DFT results

tetragonal Zn4CdS4Te (No. 87) by SevenNet-l3i5 (machine-learned potential) (remark: without LO-TO splitting) → highest Γ-point phonon frequency 252 cm⁻¹
tetragonal CrCo4Ga3 (No. 123) by HISS → theoretical electronic band gap 0.00 eV
orthorhombic HgBrI (No. 36), under an applied pressure of 4 GPa by HSE06+D3 → a-axis length 4.065 Å, lattice constant b 7.044 Å, lattice constant c 12.23 Å, ρ_calc 7.727 g/cm^3, mean nearest-neighbour (NN) spacing 2.854 Å, minimum distance from I to its nearest neighbors 2.917 Å
monoclinic Ge2SnO4 (No. 12) by SCAN (remark: doubtful: it includes the strain energy of another functional's geometry) → formation energy from the elements -1.49 eV atom⁻¹
hexagonal Ti4PbSiN2 (No. 187) by PET-OMat-S (machine-learned potential) (remark: without LO-TO splitting) → highest Γ-point phonon frequency 547 cm⁻¹
rhombohedral CsBiS2 (No. 160) by HSE06 → formation energy from the elements -0.76 eV atom⁻¹
monoclinic Ni2ZnSi2 (No. 12) by HSE06 → wavenumber of the lowest-lying optical phonon at the Brillouin zone centre (negative if imaginary) 78.50 cm⁻¹
tetragonal Cr3FeAl4 (No. 123) by WC (remark: not the ground state) → magnetic moment 1.10 Bohr magnetons per atom
trigonal Si2Ge3C (No. 156) by PBEsol → DOS near E_F (about ±0.2 eV) 0.151 states/eV per atom, Hill-averaged shear modulus G_H 46.90 GPa, Young's modulus E in the Hill approximation 119.8 GPa, stiffness matrix element C11 134.2 GPa, stiffness matrix element C12 57.84 GPa, stiffness matrix element C13 53.75 GPa
AlSb by PBEsol (remark: without LO-TO splitting) → highest Γ-point phonon frequency 311 cm⁻¹ [expt.: highest zone-centre phonon = 319 cm⁻¹ (infrared reststrahlen reflectivity)]
tetragonal HgS (No. 136) by PBEsol → formation energy from the elements -0.15 eV atom⁻¹ [expt.: HgS (α (cinnabar), P3121): formation enthalpy = -58.2 kJ/mol (298 K)]
cubic SrCu3Ge4O12 (No. 204) by r2SCAN → average volume per atom 9.6 Å^3/atom
orthorhombic In2Al2B3N7 (No. 44) by SevenNet-0 (machine-learned potential) → compression modulus 226 GPa
monoclinic Sr2CaIrS6 (No. 14) by MACE-MPA-0 (machine-learned potential) (remark: without LO-TO splitting) → highest Γ-point phonon frequency 400 cm⁻¹
Na5AgAs2 (R-3m) by PBEsol → stiffness matrix element C13 9.25 GPa, stiffness matrix element C33 63.80 GPa, stiffness matrix element C44 6.01 GPa, VRH Poisson's ratio 0.326, longitudinal acoustic velocity (polycrystalline average) 3.563 km s⁻¹, transverse elastic wave velocity in the polycrystal 1.812 km s⁻¹
monoclinic Cu2Zn2F7 (No. 12) by PBEsol → ρ_calc 4.313 g/cm^3, mean nearest-neighbour (NN) spacing 1.950 Å, a-axis length 6.422 Å, lattice constant b 8.799 Å, lattice constant c 5.333 Å, conventional-cell β 93.12 deg
cubic Mn6FeAlO2 (No. 225) by PBEsol → magnetic moment 1.86 Bohr magnetons per atom
tetragonal KCuBi2O2Se2 (No. 115) by MACE-MPA-0 (machine-learned potential) → wavenumber of the lowest-lying optical phonon at the Brillouin zone centre (negative if imaginary) -119.0 cm⁻¹
Cs2MnF5 (P4/mmm), +1% biaxial strain in the (001) plane by HSE06 (remark: not the ground state) → magnetic moment 0.50 Bohr magnetons per atom
CaBe2Ge2-type YIr2Si2, +2.4% axial strain in the [001] direction by r2SCAN → DOS near E_F (about ±0.2 eV) 0.496 states/eV per atom, strain energy E_s 5.093 meV atom⁻¹, σ (uniaxial, tension positive) 4.230 GPa
K2NiF4-type Ca2GeO4, under biaxial strain of +1.5% in the (100) plane by r2SCAN → m_h* (harmonic average over directions) 1.315 mₑ, median optical transition energy 9.641 eV, strain energy E_s 4.852 meV atom⁻¹, mean in-plane normal stress in the tension-positive convention 4.745 GPa
rhombohedral Hf3In2 (No. 166), under an applied pressure of 2 GPa by PBEsol → power reflection coefficient at 589 nm 51.24 %, 589 nm refractive index 3.461, Im(ñ) at 589 nm 2.914, 193 nm refractive index 1.306, Im(ñ) at 193 nm 2.280
monoclinic CdGeBr4 (No. 12) by LDA → theoretical lowest direct bandgap 2.640 eV
tetragonal Ca6Mg2CN (No. 123) by LDA → DOS near E_F (about ±0.2 eV) 0.897 states/eV per atom